1. Be2CLi2Te [P4mm]: GGA-PBE calculated band gap 0.00 eV
2. GeSi9 [I-4], (001) biaxial strain, ε = -0.8%: GGA-PBEsol strain along the (001) plane normal 0.623 %
3. InAlAsSb [Pmm2], -1% biaxial strain in the (001) plane: GGA-PBEsol average volume per atom 28.9 Å^3/atom
4. AgBr2HMg [P2/m], using the NaMgHBr2 cell parameters: GGA-PBEsol average nearest-neighbour interatomic distance 2.475 Å, mean distance between the silver site and the 8 closest atoms 3.136 Å
5. PbNbCSn [P3m1], at 2 GPa: PET-MAD-S 1.6 (machine-learned potential) average volume per atom 20.6 Å^3/atom
6. BiF4In [Cmmm]: SevenNet-l3i5 (machine-learned potential) G_Hill 6.47 GPa, polycrystalline Young's modulus (Hill) 16.69 GPa
7. B2 MnNi [Pm-3m]: GGA-PBEsol compression modulus 179 GPa
8. GeO4Sn [C2/m]: r2SCAN meta-GGA formation enthalpy -1.53 eV/atom
9. weberite-type O7TaY3 [C222_1]: r²SCAN0 calculated band gap 6.17 eV
10. Hf3CrN4 [C2/m], on the lattice of Ti3CrN4: r2SCAN meta-GGA N(E) within ~0.2 eV of EF 0.281 states/eV per atom, spin polarization near the Fermi level -23.94 %, maximum local spin moment 1.303 μ_B
11. C2SiV [P3m1]: GGA-PBEsol average volume per atom 10.8 Å^3/atom
12. Ni5Pt [P2/m], under uniaxial strain of +1.5% in the [010] direction: optB88-vdW N(E) within ~0.2 eV of EF 1.679 states/eV per atom, spin polarization near the Fermi level -74.81 %, maximum local spin moment 0.696 μ_B
13. HfPtSi [F-43m], P = 16 GPa: SevenNet-0 (machine-learned potential) average volume per atom 17.4 Å^3/atom [expt.: HfPtSi (Pnma) at ambient pressure: volume 15.91 Å³/atom (diffraction)]
14. Zr3TiO6Se2 [Pm]: rSCAN (remark: doubtful: it includes the strain energy of another functional's geometry) formation enthalpy -2.99 eV/atom
15. rock-salt SbSc: GGA-PBEsol compression modulus 75 GPa [expt.: bulk modulus 58 GPa (powder, synchrotron X-ray diffraction under pressure)]
16. La2Na2OSb2 [Imm2]: MACE-MPA-0 (machine-learned potential) minimum optical phonon frequency ω_min at the Γ point (imaginary modes negative) 60.01 cm-1
17. As2BaCdSr [P3m1]: GGA-PBEsol minimum optical phonon frequency ω_min at the Γ point (imaginary modes negative) 53.38 cm-1
18. C2HfSi [P3m1]: LAK hole effective mass (harmonic mean over directions) 1.036 m₀
19. As2Ga2Sr [P2_1/c], (001) biaxial strain, ε = -3%: GGA-PBEsol average volume per atom 22.8 Å^3/atom
20. MgZnSSe [R3m]: PET-MAD-S 1.6 (machine-learned potential) minimum optical phonon frequency ω_min at the Γ point (imaginary modes negative) 74.65 cm-1
21. F2Sn [P4_12_12], under uniaxial strain of -1.6% in the [100] direction: GGA-PBE average volume per atom 19.9 Å^3/atom [expt.: unstrained F2Sn (P212121): volume 18.11 Å³/atom (diffraction)]
22. NbO6Pb2Ti [P4/mmm], uniaxial strain ∥ [110]: +3%, transverse dimensions constant: GGA-PBE average nearest-neighbour interatomic distance 2.175 Å, d_min(O–first shell) 2.004 Å, longest O–X distance (X = first-shell neighbor) 2.046 Å
23. C2N2Nb3Ta [Pmm2], (100) biaxial strain, ε = -2.25%: GGA-PBE average volume per atom 10.6 Å^3/atom
24. rutile F2Zn, (001) biaxial strain, ε = +0.8%: PBE0@PBE calculated band gap 6.81 eV [expt.: unstrained F2Zn (P42/mnm): band gap 7.0 eV]